Simulation summary

Cs5CuO2Te (space group P4/mmm, tetragonal) / r2SCAN meta-GGA (remark: without LO-TO splitting) / maximum zone-center phonon frequency (no LO-TO splitting) 611 cm^-1
ZrSe3 (space group P2_1/m, monoclinic), -3% biaxial strain in the (001) plane / HSE06+D3(BJ) / calculated E_g 0.0 eV [observed: ZrSe3 (P21/m): optical gap = 1.1 eV (for indirect transitions, at room temperature, from a Tauc plot of absorption, on a single crystal)]
Ca2Al3Ge (space group P-6m2, hexagonal) / DFT (PBEsol) / lowest ω_opt(Γ) (< 0 if imaginary) -58.33 cm^-1
La2Ni2GeSi (space group P-6m2, hexagonal) / DFT (PBEsol) / length of lattice vector a 4.053 angstrom / c-axis length 8.524 angstrom / mass per unit volume 6.792 g/cc / average nearest-neighbor distance ⟨d_NN⟩ 2.610 angstrom
Al4S4TeSe (space group Cm, monoclinic), -4.5% biaxial strain in the (100) plane, other dimensions held / HSE06+D3(BJ) / calculated direct gap E_g,dir 1.577 eV / strain energy E_s 52.27 meV/atom / mean in-plane stress σ_∥ (positive = tensile) -9.773 GPa
Nb2Zn (space group I4/mmm, tetragonal) / WC / near-Fermi-level density of states (DOS, window half-width ≈ 0.2 eV) 0.850 states/eV per atom / mean carrier speed at the Fermi energy 2.910 10⁵ m/s
Mg3NSb (space group Pm-3m, cubic), at 6 GPa / PBEsol+D3(BJ) / V/N 15 Å^3/atom
Ca2YS3 (space group P-3m1, trigonal) / DFT-LDA / V/N 21 Å^3/atom
CsLiAg2Br4 (space group I222, orthorhombic) / BLYP / average electron effective mass 0.55 m_e
Tl2MgGeS4 (space group I-42m, tetragonal) / DFT (PBEsol) / Θ_D (elastic) 177.0 K
CaTiF6 (space group Fm-3m), +2% uniaxial strain along [110], other dimensions held / r2SCAN meta-GGA / calculated direct gap E_g,dir 5.318 eV
CaCd2ZnTe4 (space group R3m, rhombohedral) / r2SCAN meta-GGA / average electron effective mass 0.14 m_e
akimotoite (MgSiO3) (space group R-3, rhombohedral), +3% uniaxial strain along [0001] / HSE06+BSE / refractive index n at 589 nm with electron-hole interaction 1.775 [observed: unstrained MgSiO3 (clinoenstatite, P21/c): refractive index = 1.66 (at 589 nm)]
B3PAsSb (space group P3m1, trigonal) / r2SCAN meta-GGA / V/N 14 Å^3/atom
ZrSi (space group Fm-3m, cubic) / PET-OMAD-S (machine-learned potential) (remark: without LO-TO splitting) / maximum zone-center phonon frequency (no LO-TO splitting) 360 cm^-1
In7P2As4Sb (space group R3m, rhombohedral) / DFT (PBEsol) / calculated E_g 0.0 eV
ScInZr2C4 (space group Cmmm, orthorhombic) / DFT (PBEsol) (remark: without LO-TO splitting) / maximum zone-center phonon frequency (no LO-TO splitting) 625 cm^-1
BaB2SnO6 (space group R-3) / LMBJ / calculated direct gap E_g,dir 6.200 eV
SrAgGa (space group Imm2) / PET-OMAD-S (machine-learned potential) (remark: without LO-TO splitting) / maximum zone-center phonon frequency (no LO-TO splitting) 153 cm^-1
BiAlTe3 (space group P2_1/m, monoclinic), on the lattice of BiSbTe3 / PBE0-1/3 (remark: doubtful: the k-mesh, or the interpolation on it, may be too coarse) / calculated E_g 1.5 eV
Ru2PtNi (space group P4mm, tetragonal) / DFT (PBEsol) / near-Fermi-level density of states (DOS, window half-width ≈ 0.2 eV) 1.194 states/eV per atom / mean carrier speed at the Fermi energy 3.820 10⁵ m/s / Voigt–Reuss–Hill shear modulus 155.9 GPa / Young's modulus (Voigt–Reuss–Hill average) 397.2 GPa / elastic stiffness c11 564.1 GPa / elastic stiffness c12 122.0 GPa
Ga3AlN3As (space group P3m1, trigonal) / WC / near-Fermi-level density of states (DOS, window half-width ≈ 0.2 eV) 0.108 states/eV per atom
Y2TiAlC (space group P4/mmm) / DFT-LDA / V/N 19 Å^3/atom
KTlS3 (space group Cmc21) / DFT (PBEsol) (remark: doubtful) / average ε_∞ 7.757 / static refractive index n(0) averaged over directions 2.785
SiC (space group P42/mnm), +0.8% biaxial strain in the (001) plane / SCAN / strain energy E_s 1.949 meV/atom / mean in-plane stress σ_∥ (positive = tensile) 3.893 GPa
VWPt6 (space group P-6m2, hexagonal) / PET-OMat-S (machine-learned potential) (remark: without LO-TO splitting) / maximum zone-center phonon frequency (no LO-TO splitting) 193 cm^-1
ZnAlInTiO6 (space group R3, rhombohedral) / HSE06 hybrid DFT / calculated E_g 4.6 eV
CsAgS (space group P-6m2) / MS0 / V/N 30 Å^3/atom
HfNb4 (space group R-3m) / DFT (PBEsol) / V/N 18 Å^3/atom
Sn4SiGe5 (space group R3m, rhombohedral) / PET-OMAD-S (machine-learned potential) (remark: without LO-TO splitting) / maximum zone-center phonon frequency (no LO-TO splitting) 359 cm^-1
AgIn2PSe2 (space group I-4m2, tetragonal), +0.5% biaxial strain in the (001) plane / optPBE-vdW / calculated E_g 0.0 eV
YZnGa2 (space group P4/mmm, tetragonal) / DFT (PBEsol) / V/N 18 Å^3/atom